crystal	symmetry	system	expt.	method	V/N [Å³ per atom]
tetragonal KLaHf₂O₆	P4/mmm, #123	-	-	PBEsol	13.6
trigonal Ga₂AlP₂As	P3m1, #156	uniaxially strained by -1% along [11̄00]	-	MACE-MPA-0 (machine-learned potential)	21.6
orthorhombic Mg₁₀AlAs	Amm2, #38	uniaxially strained by -1.2% along [010]	-	PBEsol	21.1
hexagonal Li₄CTe₆O	P6̄2m, #189	-	-	MACE-MPA-0 (machine-learned potential)	23.6
orthorhombic RePC	Pmm2, #25	-	-	PBE	12.8
wurtzite SiGe	P6₃mc, #186	-	-	MS2	21.4
trigonal ZrSnS₃Se	P3m1, #156	-	-	PBE+D3(BJ)	22.7
trigonal Si₂CGe	P3m1, #156	(101̄0)-plane biaxial strain: -2%	-	LDA	14.3
Be	P63/mmc	+0.8% biaxial strain in the (0001) plane	unstrained Be (P63/mmc): volume 8.11 Å³/atom (diffraction)	PET-MAD-S 1.6 (machine-learned potential)	8.1
monoclinic WSSe	Cm, #8	(100)-plane biaxial strain: -0.8%	-	GFN1-xTB (tight binding)	17.7
tetragonal PtNi₃Al₄	P4/mmm, #123	(001)-plane biaxial strain: +2.4%	-	LDA	12.1
Au	-	-	volume 16.96 Å³/atom (diffraction)	revTPSS	17.0
InGaAs2	P3m1	-	-	PET-OMat-S+D3(BJ) (machine-learned potential)	25.8
cubic Li₁₂DyFe	Fm3̄c, #226	-	-	PBE	19.4
tetragonal LuMn₂AlAs	I4mm, #107	-	-	PBEsol	15.8
trigonal In₂AsSb	P3m1, #156	-	-	SevenNet-l3i5 (machine-learned potential)	33.0
monoclinic Ga₂PAs	Cm, #8	-	-	PET-OMAD-S (machine-learned potential)	21.4
trigonal WSeTe	P3m1, #156	-	-	PBE+rVV10L	23.1
HfZrN2	P-3m1	P-3m1 order with 25% unlike pairs	-	PBE	11.9
monoclinic Mo₂CoNiSi₈	P2/m, #10	at 12 GPa	-	PBE	13.5
MoSeTe	P-6m2	+2.25% uniaxial strain along [1-100]	-	LDA	21.9
cubic MgLi₂	Fd3̄m, #227	-	-	SevenNet-0 (machine-learned potential)	19.7
tetragonal BiCuSeO	P4/nmm, #129	at 8 GPa	-	PET-OMat-S+D3(BJ) (machine-learned potential)	15.6
cubic perovskite SrNbO₃	-	uniaxially strained by -1.5% along [110]	unstrained SrNbO3 (Pnma): volume 13.07 Å³/atom (diffraction)	PBE	13.3